Calculated properties

Task: estimate the r2SCAN+rVV10 result for chalcopyrite TlCuS2 [I-42d].
Answer: bulk modulus B_0 68 GPa

Q: What does r2SCAN give for Tb7MnBr12 [R-3]?
A: The heat of formation is -1.75 eV per atom.

Task: estimate the r2SCAN+rVV10 result for TaNb4C4 [C2/m].
Answer: bulk modulus B_0 261 GPa

Task: estimate the r2SCAN+rVV10 result for Bi3Te2 [R-3m].
Answer: calculated VBM–CBM gap 0.00 eV

Task: estimate the DD-r2SCANH with spin-orbit coupling result for TiSnO4 [Cmmm].
Answer: DD-r2SCANH minimum direct gap minus fundamental gap 0.00 eV

Q: What does r2SCAN give for α-tungsten monoboride [I41/amd]?
A: The width of the energy window where the principal components of Re ε differ in sign is 0.00 eV, the C*_ab is 2, the L* value is 83.3, the a* value is -2, the b* component in CIE L*a*b* color space is 0.0 and the smallest eigenvalue of the plasma frequency tensor is 4.94 eV.

Q: What does r2SCAN give for Y12Co6Bi [Im-3]?
A: The shear modulus G is 31 GPa and the E is 79 GPa.

Q: What does strained cells' stresses (r2SCAN) give for AgGaSnSe4 [I-4]?
A: The longitudinal modulus M passed to AMSET is 52 GPa.

Task: estimate the r2SCAN+rVV10 result for SnTe (stannous telluride) [Cmcm].
Answer: shear modulus G 19 GPa and E 47 GPa
In experiments on SnTe (Fm-3m), the shear modulus is 20.8 GPa (isotropic average of measured elastic constants) and the Young's modulus is 51.2 GPa (ultrasonic pulse echo).

Q: What does r2SCAN give for MnPt2Se6 [C2/m]?
A: The max. atomic moment is 3.29 μB, the saturation magnetic polarisation J_s is 0.00 T and the energy change from FM to the most stable non-FM ordering is -1 meV per magnetic atom.

Q: What does HSE06 give for AgAlTe2 (silver aluminum ditelluride) [P-4m2] (temperature: 300)?
A: The c-axis lattice thermal conductivity at 300 K from the Boltzmann transport equation with HSE06 is 2.39 W/(m·K) and the HSE06 isotope effect P = κ_pure/κ_nat − 1 on the lattice thermal conductivity at 300 K is 0.71 %.

Q: What does r2SCAN+rVV10 give for Pd3Ag5 [R-3m]?
A: The D_calc is 11.17 g cm⁻³, the decomposition energy ΔE_d (compound minus competing phases) is 4 meV/atom, the E_coh per atom is 3.72 eV per atom and the Fermi-level density of states is 0.33 per eV per atom.

Q: What does HSEsol give for alpha-bismuth sesquioxide?
A: The net magnetic moment μ is 0.00 μ_B/atom.

Q: What does r2SCAN+rVV10 give for Mn2V3O8 [C2/m]?
A: The heat of formation is -2.48 eV per atom.

Q: What does strained cells' levels (r2SCAN, without spin-orbit coupling) give for Cu2CdSiSe3S [Cm]?
A: The deformation potential constant E_1 for electrons is 5.9 eV.

Q: What does r2SCAN+rVV10 give for KLaNb2O7 [Amm2]?
A: The shear modulus G is 40 GPa and the E is 103 GPa.

Q: What does r2SCAN give for ScTi2N2 [Immm]?
A: The line resistivity at 8 nm linewidth and 300 K (square cross-section, r2SCAN with any spin-orbit coupling correction) is 35.3 uOhm cm, the electron transport relaxation time τ_tr at 300 K (Drude model, r2SCAN, incl. any SOC correction) is 11.6 fs, the ρ_ph(77 K) from Ziman's formula (r2SCAN, with any SOC correction) is 1.37 uOhm cm, the Drude plasma frequency from r2SCAN, SOC-corrected where applicable is 3.98 eV, the temperature coefficient of the phonon-limited resistivity at 300 K (r2SCAN, with any spin-orbit correction) is 0.472 % per K and the maximum-to-minimum directional resistivity ratio from r2SCAN with any spin-orbit coupling correction is 1.36.

Task: estimate the r2SCAN result for D023 HfAl3 [I4/mmm].
Answer: heat of formation -0.44 eV per atom
When HfAl3 (I4/mmm) is measured, the formation enthalpy is -148 kJ/mol (powder, 300 K, high-temperature direct drop calorimetry).

Q: What does r2SCANh give for layered lithium niobite?
A: The calculated smallest direct band-gap energy E_g,dir is 2.40 eV, the D_calc is 5.80 g cm⁻³ and the decomposition energy ΔE_d (compound minus competing phases) is -122 meV/atom.

Q: What does Meep, on r2SCAN with the gap of HSE06 give for ordered HgSe0.5S0.5 [P3221]?
A: The wire-grid extinction ratio (ER) at λ = 365 nm is 13.8 dB and the wire-grid transmission for the passed polarisation at 365 nm is 75 %.

Q: What does G0W0 with the Bethe-Salpeter equation (from r2SCAN) give for O3-NaScO2 (remark: estimated for the indirect exciton, with the direct one at 6.37 eV)?
A: The calculated optical bandgap at the G0W0/BSE level is 5.67 eV.

Q: What does r2SCAN+rVV10 give for the (11-1) surface of Cu2ZnSnTe2Se2 [P1] (remark: may be polar)?
A: The surface energy is 0.56 J/m^2.

Task: estimate the r2SCAN, from the optical spectrum result for Zr4Pd2N [Fd-3m] (wavelength: 633, thickness: 10).
Answer: plasma frequency of the conduction electrons 2.05 eV

Task: estimate the r2SCAN result for the (110) surface of Pd3CdH [Pm-3m].
Answer: electron work function 4.55 eV